First-principles data

[DFT (PBE)] PtNi3GeSi3 [No. 6], biaxially strained by +1% in the (010) plane: a-axis length = 5.396 Å, b = 3.405 Å, lattice parameter c = 5.895 Å, ρ_calc = 8.097 g/cc, mean distance to the closest neighbouring atom = 2.350 Å, minimum first-shell coordination distance d_min of Pt = 2.391 Å
[PBE0@PBE] HfSi2N4 [Pm]: calculated lowest direct band-gap energy E_dir = 4.593 eV
[HSE06@PBE] GaAl2N3 [No. 21], external pressure of 5 GPa: calculated band gap = 4.64 eV; vs experiment: GaAl2N3 (alloy, P63mc): band gap = 4.87 eV (film, optical transmittance and reflectance)
[vdW-DF-C09] GeTi2O6 [C222], on the lattice of GeHf2O6 (remark: doubtful): harmonic mean of the directional hole effective masses = 2.342 m_e
[rev-vdW-DF2] GeSi2C2Sn [No. 156]: near-Fermi-level density of states (DOS, window half-width ≈ 0.2 eV) = 0.122 states/eV per atom
[PET-MAD-S 1.6+D3(BJ) (machine-learned potential)] O3-NaCoO2, uniaxial [1-100] strain of +2%: strain energy per atom = 3.201 meV per atom, applied uniaxial stress (σ > 0 for tension) = 5.709 GPa
[DFT (PBE)] cubic SrTiO3 [No. 221], biaxially strained by -0.5% in the (001) plane (remark: without LO-TO splitting): top zone-centre optical mode = 519 cm^-1; vs experiment: unstrained SrTiO3 (cubic perovskite, Pm-3m): highest zone-centre phonon = 546.1 cm⁻¹ (single crystal, 300 K, FTIR reflectivity)
[MACE-MPA-0 (machine-learned potential)] TaSiC2 [P-4m2]: incompressibility = 154 GPa
[DFT (PBE)] rutile SnO2 [No. 136], uniaxial [001] strain of -3%: atomic volume = 12.4 Å³ per atom; vs experiment: unstrained SnO2 (P42/mnm): volume = 11.92 Å³/atom (diffraction)
[DFT (PBEsol)] TiCoNi2Si8 [No. 65]: near-Fermi-level density of states (DOS, window half-width ≈ 0.4 eV) = 0.377 states/eV per atom
[r²SCAN+rVV10] hexagonal CdH2O2, uniaxial [11-20] strain of +3%: strain averaged over the two transverse directions = -1.014 %
[DFT (PBE)] LuV10Mn2 [No. 63]: largest single-site spin moment (m_max) = 0.000 μB